Calculated properties

[PBEsol] rhombohedral Ga7N4P3 (R3m), +3% uniaxial strain along [0001]: lattice constant a = 3.435 Å, lattice constant c = 61.87 Å, density = 5.019 g/cm³, mean distance to the nearest neighbour = 2.078 Å, shortest distance from P to its first shell of neighbours = 2.249 Å, longest distance from P to its first shell of neighbours = 2.421 Å
[PBEsol] InGaSe2, sheet (remark: doubtful): electron affinity = 4.44 eV
[PBE] trigonal GaAl5PAs5 (P3m1): formation energy = -0.21 eV per atom
[PBE] lithium niobate-type TiFeO3, -1% biaxial strain in the (0001) plane (remark: doubtful: the gap is so narrow that the bands may be crossed or inverted): calculated band gap = 0.03 eV
[PBE] Ti (Im-3m): density of states within about 0.2 eV of the Fermi level = 2.315 states/eV per atom, mean Fermi velocity = 2.984 10⁵ m/s
[MACE-MPA-0 (machine-learned potential)] trigonal VSi3C4 (P3m1): bulk modulus = 197 GPa
[PBE] A15 Nb3Os, +2% uniaxial strain along [001], other dimensions held: density of states within about 0.2 eV of the Fermi level = 0.689 states/eV per atom, energy relative to the unstrained cell = 8.152 meV/atom, uniaxial stress, positive in tension = 7.994 GPa
[optB88-vdW] trigonal Ga2AlP3 (P3m1): volume = 21.3 Å³ per atom
[GLLB-SC] tetragonal Ba2ZrPbO6 (P4/mmm), +3% uniaxial strain along [001] (remark: doubtful): hole mass (harmonic mean over directions) = 0.627 m_e
[LDA (VWN)] monoclinic Ti3IrSi4 (Pm): density of states within about 0.2 eV of the Fermi level = 0.567 states/eV per atom
[PET-OMat-S (machine-learned potential)] monoclinic ordered W0.25Mo0.75 (P2/m) (remark: without LO-TO splitting): highest zone-center phonon = 250 cm⁻¹
[GFN1-xTB (tight binding)] trigonal ordered Ge0.625Si0.375 (P3m1), +3.6% uniaxial strain along [1-100]: lowest optical phonon at the zone centre (negative if imaginary) = 44.83 cm⁻¹
[HSE06] Ti2SSe3, sheet, on the lattice of Sn2SSe3: ionization energy = 6.48 eV
[PBEsol] antipolar orthorhombic HfO2, +0.8% biaxial strain in the (100) plane: calculated band gap = 3.91 eV; vs measured: unstrained HfO2 (amorphous): band gap = 5.7 eV (electron energy loss spectroscopy)
[PBE+D3] rhombohedral BiInGa2O6 (R-3), R-3 order with 100% unlike pairs: hole mass (harmonic mean over directions) = 2.158 m_e, energy relative to the R3 order = 6.753 meV/atom
[MS2] ordered ReSe1.5S0.5, 2D form (remark: doubtful: it includes the strain energy of another functional's geometry): formation energy = -0.23 eV per atom
[MACE-MPA-0 (machine-learned potential)] rhombohedral ordered FeGe0.25Si0.75 (R3): elastic constant C44 = 120.1 GPa
[PET-OMat-S (machine-learned potential)] ZrCrN2 (P-6m2) (remark: not the ground state): formation energy = -0.98 eV per atom
[PBE] tetragonal TiCo2Ta (P4/mmm): magnetic moment = 0.00 μB per atom
[SevenNet-l3i5 (machine-learned potential)] Mg2MnZnO4 (P4mm) (remark: not the ground state): lowest optical phonon at the zone centre (negative if imaginary) = 106.7 cm⁻¹
[SCAN] zincblende InN, +2% uniaxial strain along [111]: volume = 15.7 Å³ per atom; vs measured: unstrained InN (P63mc): volume = 15.39 Å³/atom (diffraction)
[PBE] monoclinic MnFeAlSb (P21), +3% uniaxial strain along [001], other dimensions held: density of states within about 0.2 eV of the Fermi level = 0.820 states/eV per atom, spin polarisation near the Fermi level = -43.59 %, largest spin moment on one atom = 2.543 μB, energy relative to the unstrained cell = 6.749 meV/atom, uniaxial stress, positive in tension = 4.433 GPa
[PBE] orthorhombic YRe2SiC (Cmcm), -2% biaxial strain in the (001) plane: longest distance from Re to its first shell of neighbours = 1.925 Å, strain normal to the (001) plane = 1.890 %
[MACE-MPA-0+D3(BJ) (machine-learned potential)] cubic ordered Al0.75Ga0.25N (Pm-3m), +2.25% biaxial strain in the (001) plane: volume = 8.7 Å³ per atom
[LDA] orthorhombic Sr3ZrSn2O9 (Cmmm): calculated band gap = 2.49 eV
[PBEsol] monoclinic Ti5NbN6 (C2/m), +3% biaxial strain in the (001) plane: density of states within about 0.4 eV of the Fermi level = 0.439 states/eV per atom, energy relative to the unstrained cell = 31.57 meV/atom, mean in-plane stress, positive in tension = 16.78 GPa
[PBEsol] WReSSe3 (P3m1): density of states within about 0.2 eV of the Fermi level = 0.449 states/eV per atom
[WC] L12 FePt3 (Pm-3m) (remark: not the ground state): magnetic moment = 1.04 μB per atom; vs measured: FePt3 (disordered, Fm-3m): saturation moment per atom = 1 μB (disordered by plastic deformation, 24.9 at.% Fe)
[PBE] cubic FeIrMn2 (Fm-3m), +1% uniaxial strain along [001], other dimensions held: mean distance to the nearest neighbour = 2.556 Å, shortest distance from Mn to its first shell of neighbours = 2.556 Å, longest distance from Mn to its first shell of neighbours = 2.556 Å
[PBEsol] Cd6ZnS7 (Cm), +2.25% shear strain between [100] and [010]: hole mass (harmonic mean over directions) = 0.303 m_e, energy relative to the unstrained cell = 1.028 meV/atom, shear stress = 0.608 GPa
[PBEsol] tetragonal CsLiCu2I6 (I-4m2), at 1.5 GPa: volume = 32.1 Å³ per atom
[GLLB-SC] orthorhombic HfSn2GeO8 (Imm2): electron effective mass = 0.31 electron masses